Computed values

Task: estimate the SCAN result for cubic HgTaO$_3$ [Pm$\bar{3}$m].
Answer: theoretical band gap 0.0 eV

Q: What does GFN1-xTB (tight binding) give for monoclinic SnGeSi$_6$ [Pm] (+1.5% uniaxial strain along [010], other dimensions held)?
A: The energy relative to the unstrained cell is 2.130 meV/atom and the uniaxial stress, positive in tension is 1.894 GPa.

Task: estimate the PBE0@PBE result for tetragonal ZnP$_4$ [P4$_1$2$_1$2] (+2.4% uniaxial strain along [100]).
Answer: theoretical smallest direct gap 2.000 eV

Q: What does r2SCAN give for tetragonal Ba2HfRuO6 [P4/mmm] (-1.6% biaxial strain in the (001) plane) (remark: not the ground state)?
A: The density of states within about 0.2 eV of the Fermi level is 0.155 states/eV per atom, the spin polarisation near the Fermi level is -86.35 %, the largest spin moment on one atom is 1.420 μB and the mean in-plane stress, positive in tension is -5.924 GPa.

Task: estimate the PET-OMat-S (machine-learned potential) result for rhombohedral Ti$_2$RuNiSi$_2$ [R$\bar{3}$m].
Answer: energy of formation -0.4 eV per atom

Q: What does PET-OMat-S (machine-learned potential) give for cubic Li$_2$CdGe [Fm$\bar{3}$m]?
A: The volume is 17 Å³ per atom.

Task: estimate the PET-OMat-S+D3(BJ) (machine-learned potential) result for 3R-MoS$_2$ [R3m] (at 1.5 GPa).
Answer: lowest optical phonon at the zone centre (negative if imaginary) 286.6 cm⁻¹

Task: estimate the LDA result for rhombohedral CdCl$_2$ [R$\bar{3}$m] (+2% uniaxial strain along [11-20]).
Answer: energy relative to the unstrained cell 1.206 meV/atom and uniaxial stress, positive in tension 0.968 GPa

Task: estimate the LDA result for tetragonal Cs$_2$ClBr [P4/mmm] (+2.4% biaxial strain in the (001) plane).
Answer: lowest optical phonon at the zone centre (negative if imaginary) 38.96 cm⁻¹

Q: What does SCAN give for cubic ZnCo$_2$Te$_4$ [Fd$\bar{3}$m] (remark: doubtful: it includes the strain energy of another functional's geometry)?
A: The energy of formation is -0.2 eV per atom.

Task: estimate the HSE06 result for Ca3PSb [Pmm2] (remark: doubtful: the step to a band edge, which was taken from another method's bands, may not hold here).
Answer: theoretical smallest direct gap 0.925 eV

Q: What does rev-vdW-DF2 give for rhombohedral GeSiO$_3$ [R$\bar{3}$]?
A: The volume is 12 Å³ per atom.

Q: What does LDA give for BaCu3O4 [Cmmm]?
A: The lattice constant a is 5.424 Å, the lattice constant b is 10.86 Å, the density is 5.653 g/cm³, the mean distance to the nearest neighbour is 2.003 Å, the shortest distance from Cu to its first shell of neighbours is 1.887 Å and the longest distance from Cu to its first shell of neighbours is 1.926 Å.
Experimentally, BaCu3O4 (Cmmm) has a = 5.5, b = 10.98 Å (X-ray diffraction, on the paper's own axes).

Task: estimate the PBEsol result for rhombohedral CaGa$_2$HfO$_6$ [R$\bar{3}$] (at 3 GPa) (remark: doubtful).
Answer: hole mass (harmonic mean over directions) 2.146 m_e

Q: What does PBE give for monoclinic HfO$_2$ (-1.5% uniaxial strain along [010]) (remark: doubtful)?
A: The hole mass (harmonic mean over directions) is 2.463 m_e.

Task: estimate the PBE+D3(BJ) result for orthorhombic TaWMo$_2$S$_8$ [Pmm2].
Answer: density of states within about 0.4 eV of the Fermi level 0.217 states/eV per atom